First-principles data

According to PBEsol, V substituting for Hf in C15 HfZn2 (Fd-3m) (1 in 8) has a lattice constant a of 7.194 Å, a ⟨d_NN⟩ (dopant site, 16-fold coordination) of 2.990 Å and a relative change in volume per atom of -1.612 %.
According to PBE, P substituting for S in alpha-manganous sulfide (1 in 16) (remark: not the ground state) has a lattice constant a of 5.066 Å, a ⟨d_NN⟩ (dopant site, 6-fold coordination) of 2.464 Å and a relative change in volume per atom of -2.251 %.
In experiments on Fe2Lu (Fd-3m), a = 7.217 Å. At the PBEsol level, Fe2Lu (Fd-3m, No. 227) shows a lattice constant a of 7.009 Å.
At the PBE level, Ag6LiNa (C2/m, No. 12) shows a lattice constant a of 9.458 Å, a lattice parameter b of 4.111 Å and a c-axis length of 8.295 Å.
At the PBEsol level, GaNi2Sb (Pmn21, No. 31) shows a lattice constant a of 3.665 Å, a lattice parameter b of 5.519 Å, a c-axis length of 5.834 Å, a crystallographic density D_x of 8.694 g/cm³, an average nearest-neighbor distance of 2.421 Å and a shortest interatomic distance of 2.382 Å.
Experimentally, BiVO4 (I41/a) has a = 5.147, c = 11.722 Å (tetragonal scheelite type). Experimentally, BiVO4 (pucherite, Pbcn) has a density of 6.57 g/cm³. At the r²SCAN level, tetragonal scheelite bismuth vanadium tetraoxide (I41/a, No. 88) shows a lattice constant a of 5.130 Å, a c-axis length of 11.62 Å, a crystallographic density D_x of 7.037 g/cm³, an average nearest-neighbor distance of 1.846 Å and a shortest interatomic distance of 1.729 Å.
Measurements on AgIn2 (I4/mcm) find a = 6.883, c = 5.615 Å (CuAl2 type). According to PBE, φ-AgIn2 (I4/mcm) has a lattice constant a of 7.011 Å, a c-axis length of 5.698 Å, a crystallographic density D_x of 8.004 g/cm³, an average nearest-neighbor distance of 2.957 Å and an average distance between Ag and its 10 nearest neighbours of 2.978 Å.
According to PBE, BeZn5O6 (P31m) has a lattice constant a of 5.515 Å and a c-axis length of 5.151 Å.
At the r²SCAN level, Ti substituting for Nb in lithium niobite (LiNbO2) (12.5% Ti) shows a lattice constant a of 2.903 Å, a c-axis length of 10.35 Å, a ⟨d_NN⟩ (dopant site, 6-fold coordination) of 2.096 Å and a relative change in volume per atom of -0.634 %.
At the PBE level, Ag5InSn2 (Pmm2, No. 25) shows a lattice constant a of 4.873 Å, a lattice parameter b of 6.385 Å and a c-axis length of 5.314 Å.
At the PBE level, Fe2Ni (I4/mmm, No. 139) shows a lattice constant a of 2.482 Å, a c-axis length of 11.11 Å, a crystallographic density D_x of 8.263 g/cm³, an average nearest-neighbor distance of 2.482 Å and a shortest interatomic distance of 2.482 Å.
According to PBE+D3(BJ), As substituting for Se in SnWS3Se (P3m1) (under -1% of biaxial strain in the (0001) plane, 1 in 4) has a lattice constant a of 3.362 Å, a c-axis length of 11.90 Å, a ⟨d_NN⟩ (dopant site, 3-fold coordination) of 2.582 Å and a relative change in volume per atom of -1.813 %.
At the PBE+D3(BJ) level, MoTaS4 (P-6m2) shows a lattice constant a of 3.228 Å and a c-axis length of 12.00 Å.
According to PBEsol, zinc aluminate (I41/amd, No. 141) has a lattice constant a of 5.726 Å and a c-axis length of 8.097 Å.
At the PBEsol level, In substituting for Ge in MgGeO3 (C2/m) (25% In) shows a lattice constant a of 12.65 Å, a lattice parameter b of 3.114 Å, a c-axis length of 5.922 Å, a ⟨d_NN⟩ (dopant site, 4-fold coordination) of 2.023 Å and a relative change in volume per atom of 4.744 %.
According to r²SCAN, Ba2LaNbO6 (C2/m, No. 12) has a lattice constant a of 10.53 Å, a lattice parameter b of 6.092 Å and a c-axis length of 6.171 Å.
Measurements on PdS2 (Pbca) find a = 5.46, b = 5.541, c = 7.531 Å (diffraction, on the paper's own axes). According to rVV10, orthorhombic palladium disulfide has a lattice constant a of 5.588 Å, a lattice parameter b of 5.662 Å and a c-axis length of 7.527 Å.
At the PBE level, Pb substituting for Ga in InGaN2 (P3m1) (1 in 9) shows a lattice constant a of 3.436 Å, a c-axis length of 5.600 Å, a ⟨d_NN⟩ (dopant site, 4-fold coordination) of 2.293 Å and a relative change in volume per atom of 2.949 %.
At the PBE+D3(BJ) level, Mo substituting for W (site 3 of 4) in SSe7W4 (P3m1, No. 156) (1 in 12) shows a lattice constant a of 3.264 Å, a c-axis length of 25.41 Å, a ⟨d_NN⟩ (dopant site, 6-fold coordination) of 2.481 Å and a relative change in volume per atom of -0.029 %.
According to PBEsol, STe2Zn3 (P3m1, No. 156) has a lattice constant a of 4.119 Å and a c-axis length of 20.30 Å.
According to PBEsol, Lu2TaNbO8 (P2) has a lattice constant a of 5.052 Å, a lattice parameter b of 5.357 Å and a c-axis length of 5.230 Å.
At the PBE level, vanadium substituting for W in NaNbO6W (R3, No. 146) (1 in 4) shows a lattice constant a of 5.504 Å, a c-axis length of 13.57 Å, a ⟨d_NN⟩ (dopant site, 6-fold coordination) of 1.921 Å and a relative change in volume per atom of -0.325 %.
Measurements on CoSi2 (Fm-3m) find a = 5.36 Å (fluorite, 298 K) and a density of 4.954 g/cm³ (cubic). According to PBEsol, CaF2-type cobalt disilicide has a lattice constant a of 5.313 Å, a crystallographic density D_x of 5.097 g/cm³, an average nearest-neighbor distance of 2.301 Å and a shortest interatomic distance of 2.301 Å.
In the lab, ClCsO4 (F-43m) shows a = 7.97 Å (cubic KClO4 type, form stable above about 220 C). At the PBE level, cubic ClCsO4 shows a lattice constant a of 8.104 Å.
According to PBEsol, Li substituting for Zn (next to 3 S and 1 Se) in SSeZn2 (R3m, No. 160) (1 in 14) has a lattice constant a of 3.875 Å, a c-axis length of 19.18 Å, a ⟨d_NN⟩ (dopant site, 4-fold coordination) of 2.418 Å and a relative change in volume per atom of -0.072 %.
At the r²SCAN level, O substituting for N in CNTaTi (R3m, No. 160) (25% O) shows a lattice constant a of 3.093 Å, a c-axis length of 15.24 Å, a ⟨d_NN⟩ (dopant site, 6-fold coordination) of 2.301 Å and a relative change in volume per atom of 0.784 %.
At the PBEsol level, La substituting for Ba in AlBBaF2O3 (P-62c, No. 190) (1 in 6) shows a lattice constant a of 4.867 Å, a c-axis length of 9.298 Å, a ⟨d_NN⟩ (dopant site, 12-fold coordination) of 2.807 Å and a relative change in volume per atom of -0.853 %.
At the PBEsol level, an isolated sheet of HfPtSe2Te2 shows a lattice constant a of 3.772 Å, a lattice parameter b of 6.232 Å and a height difference Δz between the highest and lowest atoms of 3.642 Å.
According to PBE, Au substituting for Pd in Pb2Pd (I4/mcm, No. 140) (1 in 8) has a lattice constant a of 7.076 Å, a c-axis length of 5.929 Å, a ⟨d_NN⟩ (dopant site, 10-fold coordination) of 3.067 Å and a relative change in volume per atom of 1.421 %.
At the PBEsol level, Ru3Si2Y (P6/mmm, No. 191) shows a lattice constant a of 5.489 Å, a c-axis length of 3.613 Å, a crystallographic density D_x of 7.894 g/cm³, an average nearest-neighbor distance of 2.531 Å and an average distance between Y and its 20 nearest neighbours of 3.284 Å.
At the PBE level, In substituting for Mn in MnO3Zr (R3c, No. 161) (1 in 8) shows a lattice constant a of 5.454 Å, a c-axis length of 14.59 Å, a ⟨d_NN⟩ (dopant site, 6-fold coordination) of 2.407 Å and a relative change in volume per atom of 1.810 %.
According to rev-vdW-DF2, As substituting for S (next to 1 Mo and 2 Nb) in NbWMo2S8 (Pmm2) (1 in 16) has a lattice constant a of 3.201 Å, a lattice parameter b of 12.32 Å, a c-axis length of 5.556 Å, a ⟨d_NN⟩ (dopant site, 3-fold coordination) of 2.624 Å and a relative change in volume per atom of 0.777 %.